First-principles data

We ran r2SCAN meta-GGA on Na4Ta3NbO12 in Im-3m and found that its theoretical energy gap is 2.55 eV. When C4H7BrINS2 in Cc is calculated with HLE16, the theoretical energy gap is 2.59 eV. Experiment gives TaBiBa2O6 (R-3) a band gap of 3.2 eV (film, 40 nm, optical absorption). When TaBiBa2O6 in C2/m (+2% axial strain along [100] at fixed cross-section) is calculated with rev-vdW-DF2, the theoretical energy gap is 2.67 eV. When Sc5SiSeS3 in Cm ((010) biaxial strain, ε_∥ = -3.6%, ε_⊥ = 0) is calculated with DFT (PBEsol), the theoretical energy gap is 0.00 eV.